DFT results

1. monoclinic ScAlO3 (scandium aluminum oxide) in P21/m, no. 11, -1.5% (100) biaxial strain: rigid-ion Morse (force field) volume 11.5 Å³/atom [observed: unstrained ScAlO3 (Pnma): volume = 9.30 Å³/atom (diffraction)]
2. cubic InCu4Sn intermetallic in F-43m, no. 216: MS1 calculated band gap 0.00 eV
3. tetragonal YZrTi2P2 (yttrium zirconium titanium phosphide) in I4mm, no. 107: PBEsol density of states within about 0.2 eV of the Fermi level 0.754 states/eV per atom, shear modulus (Hill average) 80.32 GPa, Young's modulus (Hill average) 200.3 GPa, elastic constant C11 204.3 GPa, elastic constant C12 116.9 GPa, elastic constant C13 73.98 GPa
4. BiSeBr in P63mc, +2.25% biaxial strain in the (0001) plane: HSE06+D3 calculated smallest direct gap 1.989 eV, energy relative to the unstrained cell 6.395 meV/atom, mean in-plane stress, positive in tension 1.409 GPa [observed: BiSeBr (Pnma): smallest direct gap = 1.54 eV (film, room-temperature photoluminescence peak)]